Simulation summary

At the hybrid DFT (HSE06) level, Sc(H₂PO₄)₃ (R3c) shows a theoretical band gap of 7.35 eV. According to DFT (r2SCAN), Sc₄Ir₃Al₁₆ (P4/mmm) has a theoretical band gap of 0.00 eV. At the r²SCAN+U+rVV10 level, Rb₂VCl₄ (I4/mmm) shows a theoretical band gap of 2.91 eV. At the DFT (r2SCAN) level, Zr₃SiO (Cmcm) shows a theoretical band gap of 0.00 eV. At the hybrid DFT (HSE06) level, LiBa₃US₆ (R3̄c) shows a theoretical band gap of 2.70 eV. At the r²SCAN+U level, MgMn₂(PO₄)₂ (P1̄) shows a theoretical band gap of 3.90 eV. At the DFT (r2SCAN) level, MnNi₂Pt (I4̄m2) shows a theoretical band gap of 0.00 eV. At the DFT (r2SCAN) level, Pd₈CuAg₂ (C2/m) shows a theoretical band gap of 0.00 eV. At the hybrid DFT (HSE06) level, InAlCr₂O₆ (R3) shows a theoretical band gap of 4.35 eV. At the hybrid DFT (HSE06) level, Ba₂YbTaO₆ (I4/m) shows a theoretical band gap of 4.92 eV. According to hybrid DFT (HSE06), CaPdIrO₆ (P3̄1c) has a theoretical band gap of 1.92 eV. According to hybrid DFT (HSE06), La₃SmN₄ (P2/c) (remark: 4f levels left out) has a theoretical band gap of 0.82 eV. At the GW (G0W0 from r²SCAN) level, β-YF₃ shows a theoretical band gap of 12.26 eV. According to hybrid DFT (HSE06), Ce(OH)2F (P21/m) has a theoretical band gap of 3.77 eV. According to DFT (r2SCAN), Ba₂Pd₂Al₃ (C2/m) has a theoretical band gap of 0.00 eV. At the r²SCAN+rVV10 level, Fr₂AgBi (Cmcm) shows a theoretical band gap of 0.79 eV. At the r²SCAN+rVV10 level, C₆H₆N₄S₂ (P2₁/c) shows a theoretical band gap of 2.89 eV. At the hybrid DFT (HSE06) level, Cs₃KAg₂As₂ (Pm) shows a theoretical band gap of 1.60 eV. According to GW (G0W0 from r²SCAN), LaAgOTe (P4/nmm) has a theoretical band gap of 2.63 eV. According to DFT (r2SCAN), TaNb₄Mo₃ (P4/mmm) has a theoretical band gap of 0.00 eV. At the hybrid DFT (HSE06) level, Mn2S3 (P-31c) shows a theoretical band gap of 0.00 eV. At the hybrid DFT (HSE06) level, MnPdTiSe₄ (Cm) shows a theoretical band gap of 0.00 eV. At the hybrid DFT (HSE06) level, rock-salt YBi (Fm3̄m) shows a theoretical band gap of 0.00 eV. In the lab, it shows a band gap of 0 eV (metallic, no gap). According to DFT (r2SCAN), Ti₅Ir₆In (Cmmm) has a theoretical band gap of 0.00 eV.